a learned potential, harmonic, on a structure that the potential relaxed and DFT didn't gives triclinic Ni5V2O8F4 [P-1, triclinic] (element: Ni) a lowest Γ-point optical phonon frequency from a machine-learned potential (negative if imaginary) of 131 1/cm, a highest zone-centre mode wavenumber from an ML force field neglecting LO/TO splitting of 850 1/cm, a MLIP-predicted frequency of the softest cell-doubling mode (negative for an unstable mode) of 54 1/cm, an imaginary soft-mode frequency from an ML potential (most negative value, 0 if none) of 0 1/cm, a phonon ω_max (MLIP) of 897 1/cm and an average phonon frequency from a machine-learning interatomic potential of 367 1/cm.
G₀W₀@r²SCAN gives orthorhombic NdPS [Pnma, orthorhombic] (remark: 4f levels left out) a minimum direct G0W0 band gap (r2SCAN starting point) of 1.31 eV and a ΔE_g (direct minus fundamental, G0W0 from r²SCAN) of 0.28 eV.
HSE gives orthorhombic aluminium phosphide (AlP) [Pbca, orthorhombic] a theoretical lowest direct bandgap of 3.00 eV. In experiments on AlP (F-43m), the smallest direct gap is 3.55 eV (300 K).
r²SCAN predicts that orthorhombic NaGeB3 [Pnnm, orthorhombic] has a theoretical energy gap of 2.62 eV.
r²SCAN gives tetragonal BaPdO2 [P4/mmm, tetragonal] a magnetization M of 0.00 Bohr magnetons per atom.
r²SCAN+U gives double perovskite Nd2NiRuO6 (remark: 4f moments left out) a max. atomic moment of 1.66 Bohr magnetons, a saturation magnetisation μ_0M_s of 0.00 T and an energy of the lowest non-ferromagnetic order relative to the ferromagnetic state of -19 meV per magnetic atom.
DD-r²SCANH with spin-orbit coupling predicts that orthorhombic Na2Li3AuS3 [Aem2, orthorhombic] has a theoretical energy gap of 3.49 eV.
GGA-PBE predicts that Fe2Co [I4/mcm] has a max. atomic moment of 2.68 Bohr magnetons, a saturation magnetisation μ_0M_s of 2.16 T, an abs(P(E_F)) of 65 % and an energy of the lowest non-ferromagnetic order relative to the ferromagnetic state of 75 meV per magnetic atom. Measurements on Fe2Co (phase not stated) find a saturation magnetisation of 2.43 T (298 K, saturation induction, approximate composition).
r²SCAN predicts that cubic potassium hexafluorocuprate(III) (K3CuF6) [Fm-3m, cubic] has a magnetization M of 0.00 Bohr magnetons per atom.
HSE gives SrSbO2I [Cmcm] a magnetization M of 0.00 Bohr magnetons per atom.
GGA-PBE gives orthorhombic Na2H(OH) [Pnma, orthorhombic] a shear modulus of elasticity of 7.8 GPa and a Young modulus of 20 GPa.
r²SCAN+rVV10 predicts that orthorhombic CsMnTiSe3 [Cmcm, orthorhombic] has an atomic volume of 26.4 Å3/atom.
r²SCAN+rVV10 gives tetragonal Cu4TiSe4 [I-42m, tetragonal] a magnetization M of 0.00 Bohr magnetons per atom.
GGA-PBE gives monoclinic Li5AlSe4 [P2_1/m, monoclinic] a magnetization M of 0.00 Bohr magnetons per atom.
r²SCAN gives cubic cobalt dioxide (CoO2) [Pa-3, cubic] a ρ of 6.41 g/cm³, an energy relative to competing phases of 114 meV/atom, an atomisation energy per atom of 4.47 eV atom⁻¹ and a N(E_F) of 0.08 per eV per atom.
r²SCAN predicts that A-site-ordered perovskite NdCu3Ru4O12 has an atomic volume of 10.4 Å3/atom. In the lab, it shows a volume of 10.36 Å³/atom (diffraction).
PBEsol+DMFT at 600 K with U = 4.2 eV, paramagnetic predicts that cubic Cs2AgCrI6 [Fm-3m, cubic] (u: 4.2, double counting: following, kelvin: 600) has a DMFT spectral gap in the paramagnetic state of 0.7 eV, a largest persistent on-site moment along one axis in the paramagnetic DMFT solution of 3.5 Bohr magnetons and a highest DMFT-calculated instantaneous local moment along the quantization axis of 3.65 Bohr magnetons.
r²SCAN gives rhombohedral SrEu(CO3)2 [R3m, rhombohedral] an atomic volume of 12.7 Å3/atom.
r²SCAN gives YPt2Si [Pnma] an atomic volume of 17.4 Å3/atom.
r²SCAN predicts that cubic V2Rh6B [Fm-3m, cubic] has a ρ of 10.26 g/cm³, an energy relative to competing phases of 77 meV/atom, an atomisation energy per atom of 5.73 eV atom⁻¹ and a N(E_F) of 1.00 per eV per atom.
r²SCAN gives triclinic NaPb2PdF11 [P1, triclinic] a max. atomic moment of 1.37 Bohr magnetons, a saturation magnetisation μ_0M_s of 0.00 T and an energy of the lowest non-ferromagnetic order relative to the ferromagnetic state of -21 meV per magnetic atom.
r²SCAN+rVV10 predicts that tetragonal Cr2OSe2 [I4/mmm, tetragonal] has an atomic volume of 17.8 Å3/atom.
GGA-PBEsol predicts that rhombohedral CuZr3S6 [R-3, rhombohedral] (compare: mixture) has a PBEsol equilibrium volume of 19.26 Å3/atom and a PBEsol formation energy of -1.425 eV atom⁻¹.
r²SCAN predicts that tetragonal La9Hg3N4 [P4/mmm, tetragonal] (no spin) has a shear modulus of elasticity of 39 GPa and a Young modulus of 101 GPa.
r²SCAN gives orthorhombic Cs3NaPb4 [Cmcm, orthorhombic] a magnetization M of 0.00 Bohr magnetons per atom.
HSEsol gives olivine-type Mg2GeSe4 an enthalpy of formation of -0.98 eV atom⁻¹.
r²SCAN+U gives tetragonal NiVF4 [I-4m2, tetragonal] an enthalpy of formation of -2.57 eV atom⁻¹.
r²SCAN+U gives monoclinic Na2Cr2TcO6 [Cm, monoclinic] (remark: the magnetic order is undecided) a magnetization M of 0.27 Bohr magnetons per atom.
HSE gives triclinic Hf4Ta2O13 [P-1, triclinic] an atomic volume of 10.5 Å3/atom.
r²SCAN gives hexagonal Ti3Rh3Ga2Si [P-62m, hexagonal] a theoretical energy gap of 0.00 eV.
r²SCAN predicts that tetragonal BaAg2Si2 [I4/mmm, tetragonal] (no spin) has an enthalpy of formation of -0.27 eV atom⁻¹.
r²SCAN gives tetragonal Hf3Ga2 [P4/mbm, tetragonal] a shear modulus of elasticity of 80 GPa and a Young modulus of 200 GPa.